Calculated properties

Task: estimate the AK13 result for RbKZnO2 (I4mm) (remark: doubtful).
Answer: hole effective mass (harmonic mean over directions) 3.213 m_0

Q: What does AM05 give for Cs2MgH4 (I4/mmm) (-1.6% uniaxial strain along [100])?
A: The wavenumber of the lowest-lying optical phonon at the Brillouin zone centre (negative if imaginary) is 61.32 1/cm.

Q: What does rVV10 give for 2H-WTe2 (P63/mmc) (+1.6% uniaxial strain along [0001])?
A: The E_strained − E_unstrained is 0.940 meV atom⁻¹ and the uniaxial normal stress (compression negative) is 0.684 GPa.

Task: estimate the rVV10 result for monoclinic S1 Se2 Te3 Zr3 (Cm).
Answer: volume per atom 28.8 Å^3/atom

Task: estimate the vdW-DF-cx result for RbBaAgVSe4 (I-4) (remark: doubtful: it includes the strain energy of another functional's geometry).
Answer: formation energy from the elements -0.93 eV per atom

Q: What does HSE06 hybrid DFT give for cubic Cu7 Ge1 (Fm-3m)?
A: The incompressibility is 128 GPa.

Q: What does PET-MAD-S 1.6 (machine-learned potential) give for rhombohedral ordered Hg0.2Zn0.8S0.2Te0.8 (R3m) (+1% axial strain in the [1-100] direction)?
A: The E_strained − E_unstrained is 0.540 meV atom⁻¹ and the uniaxial normal stress (compression negative) is 0.588 GPa.

Task: estimate the r2SCAN meta-GGA result for orthorhombic Bi1 In1 Na2 (Cmcm).
Answer: calculated band gap 0.00 eV

Q: What does DFT-LDA give for monoclinic Mg1 Si1 (P21/m)?
A: The electronic density of states near the Fermi level (within about 0.2 eV) is 0.244 states/eV per atom and the mean Fermi speed is 6.810 10⁵ m/s.

Task: estimate the LAK result for rhombohedral potassium metaniobate (R3m).
Answer: calculated band gap 2.82 eV

Task: estimate the HSE06 hybrid DFT result for cubic O1 Rb6 Te2 (Fm-3m).
Answer: electron effective mass 0.30 m_0

Q: What does optB86b-vdW give for tetradymite-type Bi2Te2Se (R-3m) (-3% axial strain in the [1-100] direction)?
A: The calculated direct band gap is 0.176 eV.
In the lab, unstrained Bi2Te2Se (kawazulite, rhombohedral tetradymite-type, R-3m) shows a band gap of 0.3 eV (single crystal, 295 K, infrared reflectance with Kramers-Kronig analysis).

Q: What does HSE06 hybrid DFT give for tetragonal ordered CdS0.25Se0.25Te0.5 (P-42m)?
A: The formation energy from the elements is -0.66 eV per atom.

Task: estimate the sX-LDA result for hexagonal Ba1 Ge1 Si1 (P-6m2) (remark: doubtful).
Answer: mean Fermi speed 7.120 10⁵ m/s

Task: estimate the r2SCAN meta-GGA result for orthorhombic Au2 Cd1 Hf1 Se2 Te2 (Fmm2) (remark: without LO-TO splitting).
Answer: highest optical phonon frequency at Γ 224 1/cm

Task: estimate the DFT-LDA result for trigonal Al1 Sn1 Te3 (P-31m).
Answer: C13 9.27 GPa, C33 27.58 GPa, C44 1.16 GPa and Hill-averaged Poisson ratio 0.347

Task: estimate the HSE06 hybrid DFT result for cubic Hf1 V4 W1 (F-43m).
Answer: wavenumber of the lowest-lying optical phonon at the Brillouin zone centre (negative if imaginary) 137.8 1/cm

Q: What does PET-MAD-S 1.6 (machine-learned potential) give for monoclinic Hg3 S4 Se2 Zn3 (Cm)?
A: The wavenumber of the lowest-lying optical phonon at the Brillouin zone centre (negative if imaginary) is 20.87 1/cm.

Task: estimate the PET-OMat-S (machine-learned potential) result for monoclinic diyttrium triselenide (C2/m) (under biaxial strain of -1.5% in the (001) plane).
Answer: E_strained − E_unstrained 3.494 meV atom⁻¹ and mean biaxial stress (tension positive) -1.305 GPa

Task: estimate the LDA (VWN) result for TaTiRu3 (Cmcm).
Answer: electronic density of states near the Fermi level (within about 0.2 eV) 0.507 states/eV per atom

Q: What does HSE06 hybrid DFT give for triclinic In2 Mg1 S1 Se1 Te2 (P1)?
A: The calculated band gap is 1.92 eV.

Task: estimate the GFN1-xTB (tight binding) result for tetragonal carborundum (P42/mnm).
Answer: volume per atom 11.9 Å^3/atom
Experiment gives SiC (R3m) a volume of 10.33 Å³/atom (diffraction).

Q: What does MACE-MPA-0 (machine-learned potential) give for triclinic ordered Cd0.5Hg0.5C2N2Se1.5S0.5 (P1)?
A: The volume per atom is 25.2 Å^3/atom.

Task: estimate the PBEsol+D3(BJ) result for tetragonal ordered BeS0.5Se0.5 (P-4m2) (-1.6% axial strain in the [110] direction).
Answer: calculated band gap 2.11 eV